compound	space group	system	functional	remark	result	experimental value
TiPdSi2	Pmc21	(010) surface, 14.3 Å film	DFT-PBE	-	workfunction 4.7 eV	-
KSn₂AsBr₂	P-6m2	(11-20)-oriented surface, 8.3 Å film	DFT-PBEsol	-	mean distance to the closest neighbouring atom 2.917 angstrom; film thickness (nucleus to nucleus) 7.169 angstrom; separation of the closest pair of atoms 2.772 angstrom	-
B1 scandium(III) nitride (001)	-	slab thickness = 13.6 Å	DFT-PBE	-	mean distance to the closest neighbouring atom 2.216 angstrom; film thickness (nucleus to nucleus) 11.19 angstrom; separation of the closest pair of atoms 2.184 angstrom	-
PbSeSn<sub>4</sub>Te<sub>4</sub> (100)	I4mm, tetragonal	slab thickness = 9.0 Å	DFT-PBE	-	ionization potential 4.6 eV	-
B<sub>2</sub>C<sub>2</sub>Y	P4/mbm, tetragonal	S-for-B substitution (SB), site fraction 1/16	DFT-PBEsol	-	ΔE<sub>sub</sub> 4.1 eV	-
SnS2	Fd-3m	(001) surface, 7.9 Å film	PBE0@PBE	-	E<sub>vac</sub> − E<sub>CBM</sub> 4.5 eV	SnS2 (2H polytype, hexagonal layered, P-3m1): electron affinity 4.16 eV (single crystal, (001) face, 300 K, IPES and XPS secondary electron cut-off)
Y2Sc4AlGaN8	P1	-	DFT-PBEsol	-	hole effective mass (harmonic mean over directions) 0.500 mₑ; ΔE<sub>mix</sub> vs. Cm YSc<sub>2</sub>AlN<sub>4</sub> and Cm YSc<sub>2</sub>GaN<sub>4</sub> 0.836 meV atom⁻¹	-
ordered Ga<sub>0.4</sub>Al<sub>0.6</sub>As<sub>0.4</sub>P<sub>0.6</sub>	Cm, monoclinic	-	DFT (LDA)	-	formation enthalpy -0.5 eV per atom	-
PRuSc	P-62m, hexagonal	neutral Sc antisite on the Ru site (ScRu), cell size N<sub>atoms</sub> = 27	DFT-r2SCAN	-	DOS within ~0.4 eV of E<sub>F</sub> 0.367 states/eV per atom	-
Sn2SiGeO8	Imm2	-	MACE-MPA-0 (machine-learned potential)	-	cell volume per atom 11 Å³ per atom	-
ordered In<sub>0.4</sub>Al<sub>0.6</sub>Sb (11-20)	R3m, rhombohedral	slab thickness = 8.9 Å	DFT (LDA)	doubtful: it includes the strain energy of another functional's geometry	surface energy 0.6 J/m^2	-
SSeW	Cm, monoclinic	free-standing 2D crystal, 1 monolayer	PBE+D3(BJ)	-	E<sub>vac</sub> − E<sub>CBM</sub> 3.6 eV	-